When Pb₂Cd₃SnTe₆ (#156) is calculated with PET-OMAD-S (machine-learned potential), the shear modulus (Hill average) is 19.21 GPa, the Young's modulus (Hill average) is 50.62 GPa, the elastic constant C11 is 70.04 GPa, the elastic constant C12 is 30.16 GPa, the elastic constant C13 is 37.54 GPa and the elastic constant C33 is 66.39 GPa. We ran TPSS on ordered Sc₀.₅In₀.₅N (#166) and found that its hole mass (harmonic mean over directions) is 0.411 m_e. We ran optB88-vdW on LaPtGaO6 (P312) and found that its density of states within about 0.2 eV of the Fermi level is 0.886 states/eV per atom. When AuInSTe (R3m) is calculated with WC (remark: doubtful), the mean Fermi velocity is 3.829 10⁵ m/s. We ran PBEsol on Sr₃Pb₅O₈ (#107) (same cell size and shape as Ba₃Pb₅O₈) and found that its median energy of the optical transitions is 4.708 eV. We ran LC-ωPBE on ordered TaGaOBr₀.₅Cl₃.₅ (#1) and found that its calculated band gap is 7.44 eV. We ran LDA on NaRuS2 (P-3m1) and found that its volume is 17.1 Å³ per atom. When NbSe₂ (niobium(IV) selenide) (#186) is calculated with rev-vdW-DF2, the density of states within about 0.4 eV of the Fermi level is 0.743 states/eV per atom. We ran LDA on LiSeAsS (#8) (+1% (100) biaxial strain) and found that its mean electron effective mass is 0.08 electron masses. We ran HSE06+D3(BJ) on PF₃ (phosphorus(III) fluoride) (#173) (at 2 GPa) and found that its calculated band gap is 7.44 eV. We ran EAM (force field) on Ti6MoFe (I4/mmm) (+2.25% uniaxial strain along [001]) and found that its volume is 16.5 Å³ per atom. When Ni4S (I-42m) (on the lattice of Pd4S) is calculated with HISS, the calculated band gap is 0.00 eV. When CrAl3 (I4/mmm) is calculated with r²SCAN+rVV10 (remark: not the ground state), the calculated band gap is 0.00 eV. We ran r2SCAN on LaCdIn2Al4 (P4/mmm) (-1.5% uniaxial strain along [110]) and found that its lattice constant a is 4.778 Å, its lattice constant c is 8.104 Å, its density is 5.287 g/cm³, its mean distance to the nearest neighbour is 2.839 Å, its shortest distance from La to its first shell of neighbours is 3.595 Å and its longest distance from La to its first shell of neighbours is 4.052 Å. We ran PBEsol on MnPd₉Au₂ (#123) and found that its formation energy is -0.10 eV per atom. We ran PBEsol on AuBi₃O₆ (#10) and found that its volume is 15.2 Å³ per atom. We ran PET-OMat-S (machine-learned potential) on ScHfAu₄ (#12) and found that its volume is 18.7 Å³ per atom. When HfNF (#166) is calculated with SevenNet-0 (machine-learned potential), the shear modulus (Hill average) is 61.13 GPa, the Young's modulus (Hill average) is 165.4 GPa, the elastic constant C11 is 284.3 GPa, the elastic constant C12 is 151.6 GPa, the elastic constant C13 is 145.2 GPa and the elastic constant C33 is 238.8 GPa. When ordered In₀.₄Ga₀.₆As₀.₆Sb₀.₄ (#160) (ε_[0001] = +1.5%, uniaxial) is calculated with PET-OMat-S+D3(BJ) (machine-learned potential), the volume is 27.8 Å³ per atom. When CrPt₃ (#139) (magnetic ordering: ferromagnetic) is calculated with PBEsol, the calculated band gap is 0.00 eV. We ran HSE06+D3 on SnO (tin(II) oxide) (#64) (at 4 GPa) and found that its volume is 15.9 Å³ per atom. As measured, SnO (P4/nmm) at ambient pressure has a volume of 17.48 Å³/atom (diffraction). We ran r2SCAN on ScPtAu₇ (#44) and found that its volume is 17.4 Å³ per atom. When Hf₂FeIn (#123) is calculated with r2SCAN, the lattice constant a is 3.040 Å, the lattice constant c is 7.991 Å, the density is 11.87 g/cm³ and the mean distance to the nearest neighbour is 2.777 Å. When PdIr₂Si₂ (#164) is calculated with TM, the volume is 14.2 Å³ per atom. When CaV₂O₆ (calcium metavanadate) (#12) is calculated with HSE06, the calculated band gap is 4.55 eV. When Sc₂IrCoGa₄ (#38) is calculated with PBEsol, the formation energy is -0.66 eV per atom. When Ir₂BiAsS₂ (#4) is calculated with HSE06, the lattice constant a is 5.969 Å, the lattice constant b is 5.970 Å, the lattice constant c is 5.999 Å, the density is 11.39 g/cm³, the mean distance to the nearest neighbour is 2.403 Å and the β of the conventional cell is 91.83 °. We ran PBEsol on FeCoO₄ (#44) (same cell size and shape as FeIrO₄) and found that its mean distance to the nearest neighbour is 1.898 Å and its mean distance from the Co site to its 6 nearest neighbours is 1.919 Å. We ran PBEsol on PbAl₂ZrO₆ (#155) and found that its volume is 10.4 Å³ per atom. When MnAu₃Mg (#11) (same cell size and shape as MnAu₃Al) is calculated with r2SCAN, the density of states within about 0.2 eV of the Fermi level is 0.343 states/eV per atom, the spin polarisation near the Fermi level is -20.30 % and the largest spin moment on one atom is 4.221 μB. We ran HSE06 on Cd4S3 (R-3m) and found that its volume is 21.5 Å³ per atom. When Ni₅AlSe₂ (#139) (+0.75% (001) biaxial strain) is calculated with r²SCAN+D3(BJ), the density of states within about 0.2 eV of the Fermi level is 0.538 states/eV per atom, the energy relative to the unstrained cell is 0.787 meV/atom and the mean in-plane stress, positive in tension is 1.194 GPa.